Calculated properties

At the r²SCAN level, intermetallic Pt5Ag6 (C2/m, monoclinic) shows a net magnetization of 0.0 Bohr magnetons per atom.
At the r²SCAN level, the (31-1) surface of Sc2Ti2N3 (C2/m) shows a r²SCAN adsorption energy of H of -0.99 eV, an OH adsorption energy (r2SCAN) of -2.298 eV and a r2SCAN adsorption energy of H relative to that of OH of 1.31 eV.
At the r²SCAN level, barium scandium gallium oxide (Ba24Sc23GaO60) (Pm, monoclinic) shows an enthalpy of formation of -3.4 eV atom⁻¹.
At the HSE level, sodium tin selenide (Na2SnSe3) (P2_1/c, monoclinic) shows a volume per atom of 29 Å³/atom.
According to r²SCAN, the (10-13) surface of LaZnGe (P63/mmc) has a surface energy σ of 1.1 J/m^2.
According to r²SCAN, intermetallic Nb4Ru (R-3m, rhombohedral) has a crystal density of 9.25 g cm⁻³, a formation energy ΔEcp relative to the most competing phases of 3 meV per atom, a cohesion energy of 6.61 eV atom⁻¹ and a Fermi-level density of states of 0.53 per eV per atom.
At the r²SCAN level, the (001) surface of sodium barium oxide (NaBa2O) (Cmme, orthorhombic) (remark: on (001), next to Ba and Na) shows a r2SCAN dissociative adsorption energy of NH3 (adjacent fragments) of -1.22 eV.
At the r²SCAN level, hafnium titanium iron antimonide (Hf8Ti2FeSb5) (I422, tetragonal) shows a volume per atom of 20 Å³/atom.
At the r2SCAN+U level, GdCu6O8Cl (Fm-3m, cubic) shows a crystal density of 5.91 g cm⁻³, a formation energy ΔEcp relative to the most competing phases of 3 meV per atom and a Fermi-level density of states of 0.19 per eV per atom.
According to r2SCAN+rVV10, Na3SiTe3 (P2_1/c, monoclinic) has an enthalpy of formation of -0.8 eV atom⁻¹.
At the HSEsol level, magnesium mercury cadmium telluride (Mg3HgCd8Te12) (P1, triclinic) shows a calculated E_gap with SO coupling of 1.41 eV, a crystal density of 5.55 g cm⁻³ and a formation energy ΔEcp relative to the most competing phases of 3 meV per atom.
At the r²SCAN level, Y5Re2O12 (C2/m) (remark: the magnetic order is undecided) shows a net magnetization of 0.1 Bohr magnetons per atom.
According to HSE, Sr2CaWO6 (P21/c) has a calculated bandgap of 4.7 eV. Measurements on it find an optical gap of 3.6 eV (at room temperature, from the onset of optical absorption).
At the r²SCAN level, the (111) surface of double perovskite Ba2MnMoO6 shows a surface energy σ of 1.0 J/m^2.
According to r2SCAN+rVV10, cobalt gallium bismuth phosphide (CoGa15Bi8P8) (C2, monoclinic) has a net magnetization of 0.1 Bohr magnetons per atom.
According to r2SCAN+rVV10, Pt2Bi3Se (P-3m1) has a net magnetization of 0.0 Bohr magnetons per atom.
According to r²SCAN, orthorhombic-I hafnium(IV) oxide (Pbca, orthorhombic) has a volume per atom of 11 Å³/atom. Experiment gives HfO2 (Pbca) a volume of 11.04 Å³/atom (diffraction).
At the r²SCAN level, Zr15SnO32 (P1) shows a crystal density of 5.86 g cm⁻³, a formation energy ΔEcp relative to the most competing phases of 11 meV per atom and a cohesion energy of 7.35 eV atom⁻¹.
According to r²SCAN, the (100) surface of spinel zinc iron oxide (remark: may be polar) has a surface energy σ of 1.3 J/m^2.
According to r2SCAN with the RPA's correction, a neutral nitrogen vacancy (VN) in niobium nitride (Nb3N2) (R-3c, rhombohedral) has a V_N formation energy (RPA-corrected) of 2.47 eV.
According to r2SCAN+rVV10, indium tantalum niobium sulfide (In2Ta2NbS6) (P-62m, hexagonal) has an enthalpy of formation of -1.1 eV atom⁻¹.
According to r²SCAN, ordered Ga0.5Al0.5N (Pna2_1, orthorhombic) has an ionisation energy of a hydrogen-like donor of 51.0 meV, an effective donor Bohr radius aD of 15.7 Å and a static relative permittivity εr screening a point charge of 9.0.
At the a fit to the RPA's screening (on r2SCAN's bands) level, calcium bismuth oxide (Ca2Bi2O5) (P-1, triclinic) shows a range-separation parameter of 1.29 Å⁻¹.
According to GGA-PBEsol, intermetallic Dy4Cd (I4/mmm, tetragonal) has a bulk modulus B of 49 GPa.
According to r²SCAN, a neutral oxygen vacancy (VO) in indium titanium oxide (In2Ti2O7) (C2/m, monoclinic) has a change in net magnetic moment per vacancy of 0.00 μ_B.
At the r²SCAN level, interstitial F in Ca4Ni3(CN)2C (C2/m) shows an interstitial fluorine binding energy of 5.17 eV, a ΔV on adding one F atom of 20.8 Å3 and a F-induced change in net cell magnetic moment (one atom added) of 1 μ_B.
At the r2SCAN+rVV10 level, CoSc7Br12 (R-3) shows a calculated bandgap of 0.2 eV.
According to r2SCAN+rVV10, dipotassium tritelluride (Pnma, orthorhombic) has a crystal density of 4.16 g cm⁻³, a formation energy ΔEcp relative to the most competing phases of -28 meV per atom and a cohesion energy of 2.72 eV atom⁻¹.
According to HSE06+TS (on r2SCAN+D4's structures), niobium telluride (Nb3Te2) (I4/mmm, tetragonal) (scheme: MBD-FI, parts: layers) has a HSE06+TS exfoliation energy of 57.77 meV/Å^2.
At the r2SCAN+rVV10 level, lithium niobate-type zinc metagermanate shows a volume per atom of 9 Å³/atom.
According to r²SCAN, the (310) surface of Nb3V (Fm-3m) has a surface energy σ of 2.4 J/m^2.
At the r2SCAN+rVV10 level, Cu2AuAsTe4 (I-42m, tetragonal) shows a G of 20 GPa and a Young's modulus of elasticity of 54 GPa.